Na2LiAlP2 (Cmce): theory against experiment

Volume: calculated: DFT (r2SCAN) 18.82 Å³/atom; r²SCAN+rVV10 18.56 Å³/atom | experiment: 19.00 Å³/atom (diffraction)